GeCl4 (P21/c): theory against experiment

Volume: calculated: HSEsol 35.33 Å³/atom; r2SCAN+D4 29.26 Å³/atom; r2SCAN+rVV10 28.13 Å³/atom; vdW-DF-cx 31.61 Å³/atom | lab: 29.76 Å³/atom (193 K, diffraction)